{"compound": "orthorhombic silicon(IV) selenide", "method": "rev-vdW-DF2", "highest Gamma-point phonon wavenumber of the calculated cell [cm⁻¹]": 483.9}
{"compound": "Li₄OBr₂", "space_group": "I4/mmm, tetragonal", "system": "uniaxial [110] strain of +2.25%, laterally clamped", "method": "LAK", "calculated electronic band gap [eV]": 5.38}
{"compound": "Cu₂GeS₂Se", "space_group": "Imm2, orthorhombic", "method": "DFT-HSE06", "wavenumber of the lowest-lying optical phonon at the Brillouin zone centre (negative if imaginary) [cm⁻¹]": 68.37}
{"compound": "Sr2CuZnO4", "space_group": "P4/mmm", "system": "+1% biaxial strain in the (001) plane", "method": "CHGNet 0.3.0 (machine-learned potential)", "wavenumber of the lowest-lying optical phonon at the Brillouin zone centre (negative if imaginary) [cm⁻¹]": 21.70}
{"compound": "Sn₇Ge₆Si₃", "space_group": "Pm, monoclinic", "method": "DFT-r2SCAN", "cell volume per atom [A^3/atom]": 27.2}
{"compound": "MnCo₃Ga₂", "space_group": "P2/m, monoclinic", "method": "mBEEF", "near-Fermi-level density of states (DOS, window half-width ≈ 0.4 eV) [states/eV per atom]": 0.593, "spin polarization near EF [%]": 7.73, "highest spin magnetic moment among all atomic sites [Bohr magnetons]": 3.433}
{"compound": "Sn₂SeTe", "space_group": "Pmm2, orthorhombic", "method": "DFT-r2SCAN", "calculated density [g/cm³]": 6.002, "mean NN distance [angstrom]": 2.940, "lattice constant a [angstrom]": 4.347, "cell length b [angstrom]": 6.226, "c [angstrom]": 4.539, "mean bond length between the Sn site and its 6 nearest neighbours [angstrom]": 3.143}
{"compound": "YScIn₂N₄", "space_group": "C2/m, monoclinic", "method": "N12", "orientationally averaged electronic relative permittivity εr,∞": 9.305, "polarization-averaged long-wavelength refractive index": 3.050}
{"compound": "GaSbO₃", "space_group": "R3m, rhombohedral", "method": "DFT-r2SCAN", "remark": "doubtful: two programs disagree under PBEsol", "calculated electronic band gap [eV]": 3.23}
{"compound": "VTaP₂", "space_group": "P3̄m1, trigonal", "system": "at the lattice parameters of VWP₂", "method": "DFT-HSE06", "near-Fermi-level density of states (DOS, window half-width ≈ 0.2 eV) [states/eV per atom]": 0.312}
{"compound": "sodium yttrium sulfide", "space_group": "R3̄m, rhombohedral", "method": "DFT-r2SCAN", "cell volume per atom [A^3/atom]": 22.6, "experiment": "volume 22.49 Å³/atom (302 K, diffraction)"}
{"compound": "Hf4InB2P", "space_group": "P-6m2", "method": "optB88-vdW", "near-Fermi-level density of states (DOS, window half-width ≈ 0.2 eV) [states/eV per atom]": 0.522}
{"compound": "K3RbF4", "space_group": "Cmmm", "method": "HSE06+BSE", "binding energy Eb of the lowest-energy direct exciton [eV]": 1.593, "energy of the lowest optically active exciton [eV]": 6.401, "refractive index at 589 nm including excitonic effects": 1.488}
{"compound": "SnTi2Te6", "space_group": "P-31m", "method": "vdW-DF3-opt1", "cell volume per atom [A^3/atom]": 28.4}
{"compound": "Cs₂S₂O₅", "space_group": "P1, triclinic", "method": "Hartree-Fock", "calculated electronic band gap [eV]": 12.85}
{"compound": "Mg₅S₄Se", "space_group": "I4/mmm, tetragonal", "method": "DFT-PBEsol", "remark": "without LO-TO splitting", "highest optical phonon frequency at Γ [cm⁻¹]": 348}